First-principles data

compound; space group; case; theory; remark; result; experimental value
NiAuAl; I-4m2; -; DFT-PBE; -; "volumetric mass density 9.141 g/cm³; mean nearest-neighbour distance 2.573 Å; a 4.431 Å; c 5.229 Å; average nearest-neighbor distance at the 8-coordinate Au site 2.573 Å"; -
ordered Mg0.5Cd0.25Zn0.25O; P4/mmm; -; DFT-PBEsol; -; computed energy gap 0.15 eV; -
GeS; -; sheet; HSE06@PBE; -; computed energy gap 1.90 eV; -
TiMoCN; P3m1; +0.5% uniaxial strain along [1-100]; DFT-PBE; -; mean atomic volume 10.3 A^3/atom; -
ordered SnSe0.5S1.5; -; freestanding sheet, +1.5% biaxial strain in its plane; HSE06@PBE; -; electron affinity 5.15 eV; -
ordered LiTa0.5Nb0.5O3; R3; +2.25% biaxial strain in the (10-10) plane; HSE06@PBE; -; computed energy gap 5.97 eV; -
NbN; Fm-3m; -; DFT-r2SCAN; -; "a 4.411 Å; volumetric mass density 8.273 g/cm³; mean nearest-neighbour distance 2.206 Å; smallest separation between any niobium atom and another atom 2.206 Å"; a = 4.4 Å (fcc), density = 8.47 g/cm³ (cubic, 298 K)
SnBiInTe4; -; freestanding sheet; HSE06@PBE; -; computed energy gap 0.61 eV; -
GaPO4; C2221; +1.6% uniaxial strain along [010], other dimensions held; B3LYP; -; computed energy gap 6.72 eV; unstrained GaPO4 (P3121): band gap = 7.1 eV
CoNi3Si8; Pmmm; -1% biaxial strain in the (001) plane; DFT-PBE; -; "mean density of states in a window of roughly ±0.4 eV centred on E_F 0.203 states/eV per atom; strain energy 2.420 meV/atom; mean in-plane stress σ_∥ (positive = tensile) -2.832 GPa"; -
MgHg4SSe4; Imm2; -; PET-MAD-S 1.6+D3(BJ) (machine-learned potential); -; lowest Γ-point phonon frequency excluding acoustic modes (imaginary reported as negative) 18.92 cm-1; -
rutile FeF2; P42/mnm; -0.5% uniaxial strain along [001]; DFT-PBE; -; mean atomic volume 12.5 A^3/atom; unstrained FeF2 (P42/mnm): volume = 12.17 Å³/atom (diffraction)
RbPbBr3; Pm-3m; at 2 GPa; PET-OMat-S (machine-learned potential); -; "polycrystalline shear modulus in the Voigt-Reuss-Hill approximation 8.41 GPa; Young's modulus (Voigt–Reuss–Hill average) 22.88 GPa; single-crystal elastic constant C11 62.84 GPa; single-crystal elastic constant C12 9.44 GPa; single-crystal elastic constant C44 2.85 GPa; ν_H 0.360"; -
Ba2PbTiO6; P4/mmm; at 8 GPa; DFT-PBE; -; "a 5.789 Å; c 4.129 Å; volumetric mass density 7.508 g/cm³; mean nearest-neighbour distance 2.171 Å; average nearest-neighbor distance at the 6-coordinate Pb site 2.120 Å"; -
SnO2; Fd-3m; -; GLLB-SC; -; computed energy gap 4.85 eV; SnO2 (P42/mnm): band gap = 3.6 eV (300 K, optical)
Ag2PbSbI; P3m1; -; rev-vdW-DF2; -; bulk modulus K 34 GPa; -
LiO4I; -; freestanding sheet; LAK; -; computed minimum vertical band gap 3.774 eV; -
RuBiO3; Pm-3m; -; DFT-HSE06; -; max. atomic spin moment m_s 0.723 μ_B; -
ordered Na3.5Li0.5B2O5; P1; +2% biaxial strain in the (001) plane, other dimensions held; DFT-PBE; -; "strain energy 2.022 meV/atom; mean in-plane stress σ_∥ (positive = tensile) 1.516 GPa"; -
ZrRh; Pm-3m; -; DFT-PBE; -; bulk modulus K 166 GPa; -
CaMg14Zr; P-6m2; -; DFT-r2SCAN; doubtful: it includes the strain energy of another functional's geometry; E_f 0.04 eV atom⁻¹; -
NaMnSn3O8; Cm; -; PBE+U; -; computed E_CBM − E_VBM over the mesh k-points only (may exceed the true E_g, taken as 0 if below 0.1 eV) 0.18 eV; -
SiGe7; P-43m; +0.8% biaxial strain in the (111) plane; Tersoff (force field); -; mean atomic volume 22.6 A^3/atom; -
GaAlNSb; Pmm2; -; PET-MAD-S 1.6 (machine-learned potential); -; mean atomic volume 18.2 A^3/atom; -
quaternary Heusler CrFeCoGa; F-43m; -; DFT (LDA); doubtful: the cells may be in different spin or electronic states, so their differences needn't come from the stated change; max. atomic spin moment m_s 1.478 μ_B; -
elpasolite Cs2NaYCl6; -; -; DFT-HSE06; -; computed energy gap 6.60 eV; -
Y3NiB4; Immm; -; DFT-PBE; -; mean atomic volume 15.6 A^3/atom; -
BiTeCl; P63mc; +1.6% biaxial strain in the (0001) plane; PBE+D3(BJ); -; "a 4.310 Å; c 12.23 Å; volumetric mass density 6.283 g/cm³; mean nearest-neighbour distance 2.999 Å; shortest Bi–neighbor distance in the first coordination shell 2.983 Å; distance from Bi to its farthest first-shell neighbor 3.031 Å"; unstrained BiTeCl (P63mc): a = 4.241 Å
hexagonal close-packed Tl; -; -1% biaxial strain in the (0001) plane; PW91; -; "mean density of states in a window of roughly ±0.2 eV centred on E_F 0.438 states/eV per atom; average band velocity magnitude at E_F 10.96 10⁵ m/s; mean in-plane stress σ_∥ (positive = tensile) -0.519 GPa"; -
cubic perovskite PbSnO3; -; -; DFT (LDA); without LO-TO splitting; highest phonon wavenumber at q = 0 (without LO–TO splitting) 710 cm-1; -
1T-ZrSe2; P-3m1; on the lattice of SnSe2; vdW-DF-cx; -; bulk modulus K 32 GPa; -
Ga3NP2; P3m1; -; PET-OMAD-S (machine-learned potential); -; mean atomic volume 17.0 A^3/atom; -